GW (G₀W₀@PBE) gives ScCu2AlO4 (P-3m1, trigonal) a theoretical E_g^dir of 3.205 eV.
DFT-PBE gives Zn5Sb (R32, rhombohedral) a crystallographic density D_x of 6.264 g/cm^3, a mean nearest-neighbour distance of 2.668 Å, a lattice parameter along the a axis of 4.487 Å, a c-axis lattice parameter of 20.46 Å and an average nearest-neighbor distance at the 6-coordinate Sb site of 2.822 Å.
HSEsol gives copper monoxide (P42/mmc, tetragonal) (on the lattice of AgO) a theoretical energy band gap of 0.0 eV.
RPBE predicts that Hf3Ru3BiAsP (P-6, hexagonal) (at 5 GPa) has a theoretical energy band gap of 0.0 eV.
DFT-PBE gives ZnTlGaO4 (R3m, rhombohedral) (+1% uniaxial strain along [11-20]) a cell volume per atom of 13 Å^3/atom.
rev-vdW-DF2 predicts that FeNbTe4 (Pm, monoclinic) (-1.5% biaxial strain in the (001) plane) (remark: doubtful) has a strain energy E_s of 4.099 meV atom⁻¹.
MACE-MPA-0 (machine-learned potential) predicts that La2NiAlO6 (P4/mmm, tetragonal) (remark: without LO-TO splitting) has an ω_max(Γ) of 591 cm⁻¹.
PET-MAD-S 1.6 (machine-learned potential) predicts that TiTaPtZn (P4mm, tetragonal) has an elastic constant C11 of 115.0 GPa, an elastic constant C12 of 206.9 GPa, an elastic constant C13 of 140.5 GPa, an elastic constant C33 of 224.1 GPa and an elastic constant C44 of 46.03 GPa.
As measured, GeO2 (P42/mnm) has a volume of 9.26 Å³/atom (diffraction). DFT-PBEsol gives ideal β-cristobalite germanium(IV) oxide (Fd-3m, cubic) a cell volume per atom of 21 Å^3/atom.
DFT-PBEsol gives Cd5HgSe3Te3 (Cm, monoclinic) a cell volume per atom of 31 Å^3/atom.
MACE-MPA-0 (machine-learned potential) gives LaFeSi (P4/nmm, tetragonal) (+1% uniaxial strain along [110]) a strain energy E_s of 0.836 meV atom⁻¹ and an applied uniaxial stress (σ > 0 for tension) of 1.359 GPa.
When unstrained Cu2MnSnSe4 (kesterite, I-4) is measured, the band gap is 0.88 eV (direct). DFT-PBE predicts that stannite-type copper manganese tin selenide (+3.6% shear strain between [001] and [100]) has a theoretical energy band gap of 0.0 eV.
DFT-PBEsol predicts that BST 50/50 (Imm2, orthorhombic) (remark: doubtful: it includes the strain energy of another functional's geometry) has a formation energy of -3.2 eV/atom.
DFT (r2SCAN) gives MoV4P5 (R-3m) (at 8 GPa) a DOS within ~0.2 eV of E_F of 0.932 states/eV per atom.
DFT-PBE predicts that PtNi5 (Cmmm, orthorhombic) (spins alternating (100) planes) (remark: doubtful: the run may have ended in a false, metastable or unconverged electronic or spin state) has a DOS within ~0.4 eV of E_F of 1.879 states/eV per atom, a largest atomic spin magnetic moment of 0.617 μ_B and an energy with respect to the ferromagnetically initialized state of 48.11 meV per Ni atom.
Measurements on unstrained AlSb (F-43m) find a volume of 28.86 Å³/atom (diffraction). DFT (r2SCAN) gives AlSb (F-43m) (+1% biaxial strain in the (001) plane) a cell volume per atom of 30 Å^3/atom.